Simulation summary

Formula & Space group & Case & experimental value & Method & Remark & Result \\
\hline
PbSi$_{5}$C$_{3}$Ge$_{3}$ & P3m1, trigonal & - & - & PBE & - & V/N 17.3 Å³ per atom \\
Fe-Co-Ni compound FeCo$_{2}$Ni & C2/m, monoclinic & ε_[010] = +1.5%, uniaxial & - & PBE & - & lattice parameter along the a axis 8.285 angstrom; lattice constant b 2.533 angstrom; c-axis length 4.352 angstrom; density ρ 8.585 g/cm^3; average nearest-neighbor distance 2.492 angstrom; smallest first-neighbour distance of nickel 2.491 angstrom \\
Ga$_{5}$Al$_{3}$Se$_{8}$ (gallium aluminum selenide) & P3m1, trigonal & shear strain of +1.12% between the [1$\bar{1}$00] and [0001] directions & - & HSE06@PBE & - & calculated E$_{g}$ 1.60 eV \\
TaTi4C5 & R-3m & - & - & r2SCAN & - & lattice parameter along the a axis 3.089 angstrom; c-axis length 37.72 angstrom; density ρ 6.912 g/cm^3; average nearest-neighbor distance 2.174 angstrom; smallest first-neighbour distance of titanium 2.158 angstrom; longest Ti–neighbour distance in the first coordination sphere 2.199 angstrom \\
wurtzite mercury(II) telluride & - & -0.75% (11$\bar{2}$0) biaxial strain & HgTe (zinc blende, F-43m): highest zone-centre phonon 116 cm⁻¹ (film, 1.5 K, resonant Raman scattering) & Stillinger-Weber (force field) & without LO-TO splitting & highest-frequency Γ mode without LO–TO splitting 172 cm-1 \\
NbMoN2 & P-6m2 & at 10 GPa & - & PBEsol & - & calculated E$_{g}$ 0.00 eV \\
TaVO$_{5}$ (tantalum vanadium oxide) & Pmn2$_{1}$, orthorhombic & - & TaVO5 (Pnma): volume 16.19 Å³/atom (diffraction) & PET-OMAD-S+D3(BJ) (machine-learned potential) & - & V/N 12.7 Å³ per atom \\
zinc-blende ZnS & - & +2.4% (001) biaxial strain & unstrained ZnS (F-43m): electronic permittivity 5.13; unstrained ZnS (cubic, F-43m): refractive index 2.36 (polycrystal, at 600 nm, CVD, hot isostatically pressed, multispectral grade) & PBEsol & - & softest optical mode frequency at q = 0 (negative if unstable) 266.9 cm-1; ε$_{∞}$ (isotropic average) 6.096; isotropically averaged refractive index n(λ → ∞) 2.469 \\